Simulation summary

[SCAN] Sn2STe (#166), (11-20)-oriented surface, film thickness 8.5 Å: calculated band gap = 0.79 eV
[PET-OMAD-S (machine-learned potential)] NbMo2 (#164), (0001)-oriented surface, film thickness 8.4 Å: surface energy = 3.25 J/m2
[rigid-ion Morse (force field)] Mg4ZnO5 (#71) (remark: without LO-TO splitting): top optical phonon = 677 cm-1
[LDA (VWN)] Nb, (311)-oriented surface, film thickness 5.5 Å (remark: doubtful: it includes the strain energy of another functional's geometry): surface energy = 2.88 J/m2; vs experiment: Nb (Im-3m): mean surface energy 2.1 J/m² (high temperature, printed temperature unit doubtful)
[PET-OMat-S+D3(BJ) (machine-learned potential)] InGaSe2 (P63mc): bulk modulus = 30 GPa
[PBE+D4] Cd4Ca4AsP3Cl4 (P-6m2): energy of formation = -1.09 eV/atom
[GGA-PBE] WMo (Cmmm): density of states within about 0.2 eV of the Fermi level = 0.525 states/eV per atom, mean Fermi velocity = 7.813 10⁵ m/s
[rVV10] VTaNbC3 (#156), Hf_{Nb} defect, sublattice concentration 1/4 (remark: doubtful: the cells may differ in a second way, such as a distortion that only some of them made, so their differences needn't come from the stated change): density of states within about 0.4 eV of the Fermi level = 0.376 states/eV per atom
[LDA] WSSe (#156), neutral Va_{S} defect (site 2 of 4), supercell size: 36 atoms, reference: pure elements (remark: doubtful: it includes the strain energy of another functional's geometry): defect formation energy = 4.23 eV
[optB88-vdW] TaNb (#65), (010)-oriented surface, film thickness 4.6 Å: work function = 4.90 eV
[GGA-PBE] PtCu2 (I4/mmm), (100) surface, 6.9 Å film: density of states within about 0.2 eV of the Fermi level = 0.467 states/eV per atom
[PW91] AgRhO2 (#194), (10-10)-oriented surface, film thickness 10.6 Å (remark: doubtful: the gap is so narrow that the bands may be crossed or inverted): calculated smallest direct gap = 0.275 eV
[r²SCAN] WMoSi4 (C2/m), (100) surface, 15.6 Å film: calculated band gap = 0.00 eV
[PBE+D3(BJ)] YInCl2 (#160): lattice constant a = 3.632 Å, lattice constant c = 26.96 Å, density = 4.442 g/cm³, mean distance to the nearest neighbour = 2.747 Å, mean spacing of the layers = 8.988 Å
[GGA-PBE] Pt2AgZn (#47), +1% biaxial strain in the (100) plane, {100} in the parent tetragonal cell: density of states within about 0.4 eV of the Fermi level = 0.368 states/eV per atom
[r²SCAN] ZrTiSi4 (F222), (110) surface, 8.5 Å film (remark: doubtful: it includes the strain energy of another functional's geometry): surface energy = 2.06 J/m2
[RPBE] Ge3N4 (I-43d), neutral N vacancy, 28-atom cell: net spin moment of the cell = 0.913 μB, largest spin moment on one atom = 0.108 μB
[LDA] Na7Al3O8 (#2), neutral Li_{i} defect, supercell size: 36 atoms, reference: pure elements (remark: doubtful: it includes the strain energy of another functional's geometry): defect formation energy = 0.61 eV
[GGA-PBE] HfZr2Si3N8 (P1): mean electron mass = 1.06 m_e
[GGA-PBE] SnSiO4 (Pmn21): lattice constant a = 2.986 Å, lattice constant b = 9.184 Å, lattice constant c = 4.473 Å, density = 5.707 g/cm³, mean distance to the nearest neighbour = 1.874 Å, shortest distance between two atoms = 1.785 Å
[GGA-PBEsol] TaCo2Al (#123): density of states within about 0.4 eV of the Fermi level = 0.733 states/eV per atom, shear modulus (Hill average) = 98.20 GPa, Young's modulus (Hill average) = 256.0 GPa, elastic constant C11 = 331.1 GPa, elastic constant C12 = 156.8 GPa, elastic constant C13 = 163.2 GPa
[HSE] Zn3In2S6 (#156), Al_{Zn} defect (site 3 of 3), sublattice concentration 1/9 (remark: doubtful): calculated widest gap near the Fermi level = 0.405 eV, net spin moment of the cell = 0.500 μB, largest spin moment on one atom = 0.038 μB; vs experiment: undoped Zn3In2S6 (P3m1): band gap 2.74 eV (powder, diffuse reflectance)
[GGA-PBE] GaAs, (110)-oriented slab, ~8 Å thick, outermost As replaced by P: electron affinity = 4.06 eV
[PW91] anti-NiAs-type NbN: density of states within about 0.4 eV of the Fermi level = 0.212 states/eV per atom
[GGA-PBE] SnSi5C6 (P3m1), P substituting for C (site 2 of 6), 1 in 24 (remark: doubtful): net spin moment of the cell = 0.250 μB, largest spin moment on one atom = 0.029 μB
[GGA-PBEsol] chalcopyrite AgGaS2 (#122), (110)-oriented surface, film thickness 8.0 Å: electron affinity = 4.21 eV
[r²SCAN] ZrTi3B8 (P6/mmm): energy of formation = -1.07 eV/atom
[PBE0@PBE] β-NaFeO2-type LiGaS2, (100)-oriented surface, film thickness 9.8 Å: calculated band gap = 4.38 eV; vs experiment: bulk LiGaS2 (orthorhombic Pna21): band gap 4.15 eV (single crystal, optical absorption)
[HSE] ZnPTe3 (#12), 2D form, 2-layer slab: ionization energy = 5.24 eV
[PET-OMat-S (machine-learned potential)] PdNiGe2 (#11): lowest optical phonon at the zone centre (negative if imaginary) = 86.07 cm⁻¹
[AM05] TiVSi4 (#22), (110)-oriented surface, film thickness 4.0 Å: work function = 3.73 eV
[AM05] Sn3CuO4 (#99) (remark: doubtful): density of states within about 0.4 eV of the Fermi level = 0.197 states/eV per atom